How well do first-principles methods describe YMg2 (P63/mmc)?

Lattice constant c
- calculated, DFT-LDA: 9.591 Å
- experiment: 9.752 Å (MgZn2 type)
- experiment: 9.74 Å (diffraction)
- experiment: 9.8 Å (hexagonal, hP12)